Calculated properties

| Formula | Symmetry | Case | Functional | Remark | Result | experiment |
|---|---|---|---|---|---|---|
| ordered In2.5Al0.5As0.5P3.5 | R3m, #160 | biaxially strained by -2% in the (0001) plane | PBEsol | - | electronic density of states near the Fermi level (within about 0.4 eV) 0.172 states/eV per atom; energy difference ΔE with respect to the unstrained lattice 9.578 meV per atom; average of the two in-plane principal stresses (tension taken as positive) -3.191 GPa | - |
| LiBi4Sb3O14 | C2/c, #15 | - | r2SCAN | - | min. optical phonon freq. at Γ (imag. as negative) 47.43 1/cm; average high-frequency dielectric constant 5.005; isotropically averaged refractive index n(λ → ∞) 2.237 | - |
| Ni3Ge4 | C2/m, #12 | - | MACE-MPA-0 (machine-learned potential) | - | min. optical phonon freq. at Γ (imag. as negative) 101.2 1/cm | - |
| Cl3F | Cmc21 | - | LDA | - | hole effective mass (harmonic mean over directions) 5.564 m_0 | - |
| CS2 | Cmce, #64 | at 1 GPa | LDA | - | min. optical phonon freq. at Γ (imag. as negative) 61.06 1/cm | - |
| Ti2CoPt2CuAl2 | P-4m2, #115 | - | PBEsol+DMFT | not the ground state | calculated VBM–CBM gap 0.00 eV | - |
| CsBrF2 | R-3m, #166 | - | HLE17 | - | average electron effective mass 2.04 m_0 | - |
| Ti6MnCo | Fmmm, #69 | - | r2SCAN | - | electronic density of states near the Fermi level (within about 0.4 eV) 1.155 states/eV per atom | - |
| Au2Cu2SnBi | Cmcm | - | MS0 | doubtful: it includes the strain energy of another functional's geometry | ΔE_f -0.08 eV atom⁻¹ | - |
| Pb2LaNbO6 | C2/m, #12 | - | mBJ | - | average electron effective mass 1.13 m_0 | - |
| WPdSi | Pnma, #62 | - | PBEsol | - | electronic density of states near the Fermi level (within about 0.4 eV) 0.604 states/eV per atom; VRH shear modulus G 62.74 GPa; polycrystalline Young's modulus (Hill) 173.2 GPa; ν_H 0.380; polycrystalline longitudinal sound velocity 5.095 km s⁻¹; v_t (polycrystal) 2.240 km s⁻¹ | - |
| C7H7N5O2S | P-1, #2 | at 1.5 GPa | r2SCAN+D3(BJ) | - | average volume per atom 9.5 Å^3/atom | C7H7N5O2S (P-1) at ambient pressure: volume 10.99 Å³/atom (296 K, diffraction) |
| Cu7Ag | Fm-3m | - | PET-OMAD-S (machine-learned potential) | - | ΔE_f 0.06 eV atom⁻¹ | - |
| ZrSe2 | P4/nmm, #129 | - | r2SCAN | - | ΔE_f -1.26 eV atom⁻¹ | - |
| K5AgO2Se | P4/mmm, #123 | - | PBEsol | - | K_0 26 GPa | - |
| alpha-GeSe | Pnma | +1.5% uniaxial strain along [010] | r2SCAN+rVV10 | doubtful | hole effective mass (harmonic mean over directions) 0.390 m_0 | - |